DFT results

When cuprite (copper(I) oxide) is calculated with PET-OMat-S (machine-learned potential), the volume is 13 Å³/atom. Measurements on Cu2O (Pn-3m) find a volume of 12.96 Å³/atom (diffraction).
We ran PBE on RuAgPt2 (P3m1, no. 156) and found that its volume is 16 Å³/atom.
When perovskite MgCNi3 is calculated with PET-OMAD-S (machine-learned potential), the volume is 11 Å³/atom.
We ran LDA on brucite MgH2O2 (P-3m1, no. 164) (+1% isotropic strain within the (0001) plane) and found that its volume is 8 Å³/atom. As measured, unstrained MgH2O2 (P-3m1) has a volume of 8.15 Å³/atom (diffraction).
When rutile tin dioxide (P42/mnm, no. 136) (-0.8% isotropic strain within the (001) plane) is calculated with PBEsol, the volume is 12 Å³/atom. As measured, unstrained SnO2 (P42/mnm) has a volume of 11.92 Å³/atom (diffraction).
We ran GFN1-xTB (tight binding) on zinc-blende beryllium selenide (F-43m, no. 216) (under 3 GPa) and found that its volume is 16 Å³/atom.
We ran PBEsol on Al2GaP2As (I-4m2) and found that its volume is 21 Å³/atom.
We ran PET-OMAD-S (machine-learned potential) on Al2NP (R-3m, no. 166) and found that its volume is 12 Å³/atom.
When NiAs-type scandium monotelluride is calculated with SevenNet-0 (machine-learned potential), the volume is 26 Å³/atom.
We ran PET-OMat-S (machine-learned potential) on Cd2ZnSeTe2 (I-4m2, no. 119) and found that its volume is 32 Å³/atom.
When VMo2B6 (R-3m, no. 166) is calculated with PET-OMAD-S (machine-learned potential), the volume is 8 Å³/atom.
When magnesium aluminate spinel (-1.5% isotropic strain within the (001) plane) is calculated with PET-OMAD-S+D3(BJ) (machine-learned potential), the volume is 9 Å³/atom. When unstrained MgAl2O4 (Fd-3m) is measured, the volume is 9.45 Å³/atom (diffraction).